| compound | symmetry | case | experiment | method | remark | result |
|---|---|---|---|---|---|---|
| CdI2-type hafnium diselenide | - | - | - | DFT-LDA | - | atomic volume 23 A^3/atom |
| titanium dioxide (TiO<sub>2</sub>) | Fd-3m | 1.5 GPa | TiO2 (anatase, I41/amd) at ambient pressure: electron mass 1 m_e (single crystal) | DFT (PBE) | - | electron effective mass 0.95 m_0 |
| MnFePd | P3m1 | - | - | DFT (PBEsol) | not the ground state | avg. Fermi velocity v<sub>F</sub> 3.141 10⁵ m/s; maximum local spin moment 3.248 μ_B |
| MnAlO3 | P-1 | +1.2% biaxial strain in the (001) plane | - | MACE-MPA-0 (machine-learned potential) | - | ΔE vs. the undeformed cell 3.142 meV/atom; average in-plane stress (σ<sub>xx</sub> + σ<sub>yy</sub>)/2 (tensile > 0) 4.245 GPa |
| WMoSe<sub>2</sub>Te<sub>2</sub> | P3m1 | 0.5 GPa | - | optB88-vdW | - | electron effective mass 0.47 m_0 |
| eskolaite (chromia) | - | -2.25% strain along [0001], no Poisson relaxation | Cr2O3 (corundum, R-3c): smallest direct gap 3.2 eV (film, 300 K, UV-Vis-IR absorption) | DFT (PBEsol) | - | theoretical smallest valence-to-conduction band gap at the same k-point 1.478 eV |
| ScAl<sub>3</sub>O<sub>6</sub> | P-3m1 | - | - | rigid-ion Morse (force field) | - | atomic volume 10 A^3/atom |
| orthorhombic barium chloride | Pnma | (100)-plane biaxial strain: +0.75% | unstrained BaCl2 (Pnma): static permittivity 11.4 (293 K, anhydrous) | DFT (PBEsol) | - | ε(0) 10 |
| ZrIrSi<sub>2</sub> | Pmn2<sub>1</sub> | lattice parameters set to TiIrSi<sub>2</sub> values | - | DFT (PBE) | - | mean nearest-neighbour distance 2.499 Å; Zr-site bond length averaged over the 15 nearest neighbours 2.976 Å |
| Pd<sub>2</sub>InSb | Pmma | (010)-plane biaxial strain: -1% | - | DFT (PBE) | - | lattice parameter a 5.570 Å; length of lattice vector b 4.220 Å; unit-cell edge length c 7.037 Å; density ρ 9.024 g/cm³; mean nearest-neighbour distance 2.751 Å; minimum distance from Sb to its nearest neighbors 2.734 Å |
| Hf<sub>3</sub>Pd | P6<sub>3</sub>/mmc | 5 GPa | - | DFT (PBE) | - | atomic volume 19 A^3/atom |
| ZrNbN<sub>2</sub> | Imma | - | - | DFT (PBE) | doubtful: it includes the strain energy of another functional's geometry | total energy with respect to the P4/mmm-ordered phase -11.93 meV/atom |
| SnPbSi<sub>6</sub> | R3m | (0001)-plane biaxial strain: -1% | - | DFT (PBE) | - | theoretical E<sub>g</sub> 0.0 eV |
| TiSnS<sub>4</sub> | - | isolated sheet, uniaxial Δa/a<sub>0</sub> = +3% at fixed transverse dimensions, with a the shortest lattice vector | - | MACE-MPA-0 (machine-learned potential) | - | ΔE vs. the undeformed cell 7.851 meV/atom; σ<sub>2D</sub> (uniaxial, tensile positive) 2.179 N/m |
| WTeSe | - | isolated sheet | - | r2SCAN+rVV10 | - | ionisation energy 5.0 eV |
| Cu2GaN2I | I-4m2 | - | - | SevenNet-l3i5 (machine-learned potential) | - | atomic volume 14 A^3/atom |
| InGa2N3 | P63mc | - | - | SevenNet-l3i5 (machine-learned potential) | - | elastic stiffness coefficient c<sub>44</sub> 61.25 GPa; ν<sub>H</sub> 0.294; Vickers hardness H<sub>V</sub> from an empirical formula 10.84 GPa; isotropic aggregate V<sub>P</sub> 6.281 km s⁻¹; S-wave velocity of the polycrystalline material 3.393 km s⁻¹; θ<sub>D</sub> from the mean sound velocity 477.7 K |
| In<sub>4</sub>SeS<sub>3</sub> | P1 | (001)-plane biaxial strain: -0.75% | - | r2SCAN+D3(BJ) | - | theoretical E<sub>g</sub> 1.4 eV |
| Al<sub>2</sub>CS | R3m | - | - | DFT (PBEsol) | without LO-TO splitting | ω<sub>max</sub>(Γ) 730 1/cm |
| IrCo5 | Amm2 | at 6 GPa | - | DFT (PBEsol) | - | mean density of states in a window of roughly ±0.2 eV centred on E<sub>F</sub> 1.107 states/eV per atom; spin polarisation near the Fermi level -18.67 %; maximum local spin moment 1.798 μ_B |
| hexagonal manganese antimonide | - | - | saturation moment per atom 1.75 μB | DFT (r2SCAN) | - | net spin moment 1.8 Bohr magnetons per atom |
| PtNi3Si4 | Pm | -0.5% biaxial strain in the (001) plane | - | DFT (PBEsol) | - | longest Pt bond length in the first coordination shell 2.755 Å; perpendicular strain ε<sub>⊥</sub> along the (001) normal 0.483 % |
| LiNbO3-type ZnSnO3 | R3c | -2% uniaxial strain along [11-20] | - | rigid-ion Morse (force field) | - | ΔE vs. the undeformed cell 3.490 meV/atom; uniaxial stress (+ tensile, − compressive) -4.949 GPa |
| NbSnS<sub>4</sub> | P-6m2 | - | - | optB88-vdW | - | mean density of states in a window of roughly ±0.2 eV centred on E<sub>F</sub> 0.597 states/eV per atom |